| formula | symmetry | system | theory | remark | result | lab value |
|---|---|---|---|---|---|---|
| tetragonal Ga6 Ir4 Y1(001) surface | I4̄2m | film 4.6 angstroms in thickness | MS0 | - | theoretical E_gap 0.00 eV | - |
| Heusler ScPd₂Sn(110) surface | - | film 9.2 angstroms in thickness | PBEsol | - | theoretical E_gap 0.00 eV | bulk ScPd2Sn (Fm-3m): band gap = 0 eV (a metal, no gap) |
| orthorhombic Pd1 Ta4(010) surface | Fmmm | film 9.0 angstroms in thickness | r2SCAN+SOC | - | density of electronic states g(E) within roughly 0.2 eV on either side of the Fermi level 0.972 states/eV per atom | - |
| tetragonal Cu1 Hf1 Pd1 Ti1 | P4mm | - | PET-OMat-S (machine-learned potential) | - | lowest ω_opt(Γ) (< 0 if imaginary) 114.7 cm⁻¹ | - |
| tetragonal La1 Pb1 | I4₁/amd | - | PBEsol | - | ΔEf -0.61 eV atom⁻¹ | - |
| monoclinic La2 O6 Sc1 Y1 | P2₁/c | - | PBEsol | - | ΔEf -3.60 eV atom⁻¹ | - |
| Zr2VSe6 | R-3 | - | r2SCAN+rVV10 | - | magnetic moment 0.13 Bohr magnetons per atom | - |
| 211 MAX phase Ti₂AlC | - | substitutional platinum on the titanium site, with 6.25% platinum | r2SCAN | - | density of electronic states g(E) within roughly 0.4 eV on either side of the Fermi level 0.439 states/eV per atom | - |
| tetragonal Ir5 Ta4 | I4/mmm | substitutional palladium on the iridium site (next to 6 Ir and 6 Ta), 1 out of 15 | r2SCAN | - | density of electronic states g(E) within roughly 0.4 eV on either side of the Fermi level 0.648 states/eV per atom | - |
| monoclinic As2 Nb1 | C2/m | substitutional manganese on the niobium site, 1 out of 16 | r2SCAN+rVV10 | doubtful: the moment doesn't fit the electron count, so bands are partly filled on this k-mesh | total magnetization of the cell 2.404 μB; highest spin magnetic moment among all atomic sites 3.345 μB | - |
| orthorhombic Ga1 O4 V1 | Cmcm | substitutional tin on the gallium site, 1 out of 6 | r2SCAN+D3(BJ) | - | substitution energy E_sub 1.84 eV | - |
| LiBa3Ta2O9 | P-3m1 | neutral B interstitial, 30-atom cell, from the pure elements | rMS-RPBEl | doubtful: it includes the strain energy of another functional's geometry | defect formation energy -3.64 eV | - |
| Ga2B4As3Sb3 | P3m1 | neutral Sb vacancy (site 3 of 3), 36-atom cell, from the pure elements | r2SCAN | doubtful | defect formation energy 2.41 eV | - |
| tetragonal As1 Ca1 In1 | P4/nmm | - | PBEsol | without LO-TO splitting | highest optical phonon frequency at Γ 215 cm⁻¹ | - |
| monoclinic Hg1 Pb2 S5 Sn2(010) surface | Cm | film 6.2 angstroms in thickness | r2SCAN | - | surface energy per unit area 0.33 J m-2 | - |
| tetragonal Fe1 Ru3 Sc4 | I4/mmm | - | r2SCAN+rVV10 | doubtful: it includes the strain energy of another functional's geometry | ΔEf -0.43 eV atom⁻¹ | - |
| Au1 Ga1 | - | (101̄0)-oriented slab, ≈10 Å thick, Ga → Pb substitution at the outermost Ga sites | PBEsol | - | workfunction 3.79 eV | - |
| monoclinic Fe3 Ni2 Pd3 Pt1 | Cm | - | PBEsol | - | cell volume per atom 12.8 Å³ per atom | - |
| cubic Ga6 La2 Ni1 | Fm3̄m | - | SevenNet-0 (machine-learned potential) | - | ΔEf -0.61 eV atom⁻¹ | - |
| orthorhombic Al1 As3 Ga3 P1 | Pmm2 | substitutional cadmium on the gallium site (next to 3 As and 1 P), 1 out of 12 | LDA | doubtful: it includes the strain energy of another functional's geometry | substitution energy E_sub 1.19 eV | - |
| orthorhombic Si3 Ti2 | Fmmm | substitutional arsenic on the silicon site (site 1 of 2), 1 out of 18 | PBEsol | - | substitution energy E_sub 0.09 eV | - |
| orthorhombic Nb1 Ta2 W3(010) surface | Cmmm | film 6.8 angstroms in thickness | PBEsol | - | surface energy per unit area 3.17 J m-2 | - |
| HfNi11P | C2/m | neutral Ni vacancy (next to 1 Hf, 12 Ni and 1 P), 26-atom cell | r2SCAN | - | density of electronic states g(E) within roughly 0.4 eV on either side of the Fermi level 1.291 states/eV per atom | - |
| γ-InSe | R3m | Zn substituting for Se (site 2 of 2), 1 in 14 | HSE06+D3(BJ) | - | theoretical largest Eg near the Fermi energy 0.496 eV; theoretical gap between the highest occupied and lowest unoccupied levels 0.000 eV | undoped InSe (γ, R3m): band gap = 1.25 eV (single crystal, 298 K, PL peak energy, exfoliated multilayer flake about 20 nm thick, photoluminescence) |
| trigonal Cu1 I1 O6 Sr1 | P312 | neutral interstitial hydrogen atom, supercell of 27 atoms | HSE06 | - | maximum host-atom displacement 0.414 Å | - |
| orthorhombic Al2 As3 In1(100) surface | Cmc2₁ | film 12.3 angstroms in thickness | HSE06 | - | theoretical E_gap 2.11 eV | - |
| BaSr4O5 | C2/m | (010) surface, 7.3 Å film | HSE06 | - | ionization energy 3.74 eV | - |
| cubic Ba2 Ni1 O6 U1 | Fm3̄m | - | PBEsol+U | - | Poisson's ratio (Hill) 0.310; speed of sound (longitudinal, polycrystalline) 5.086 km s⁻¹; polycrystalline transverse sound velocity 2.668 km s⁻¹; Debye temperature (elastic) 367.9 K | - |
| rhombohedral Ga1 In1 O4 Zn1 | R3m | substitutional rhenium on the zinc site, 1 out of 4 | PBEsol+SOC | doubtful | total magnetization of the cell 0.070 μB; highest spin magnetic moment among all atomic sites 0.037 μB | - |
| NiAs-type TiSe | - | substitutional indium on the titanium site, 1 out of 18 | r2SCAN | - | substitution energy E_sub 3.18 eV | - |
| Sc3Sb2Te | - | (010) film, about 12 Å thick ({110} on the underlying cubic axes), with As for the outermost Sb | HSE03 | - | density of electronic states g(E) within roughly 0.2 eV on either side of the Fermi level 0.654 states/eV per atom | - |
| triclinic O2 Sn1 Zn1 | P1̄ | neutral vacancy on the tin sublattice (4-fold site), pure-element reservoirs, 32-atom supercell | r2SCAN | - | defect formation energy 1.80 eV | - |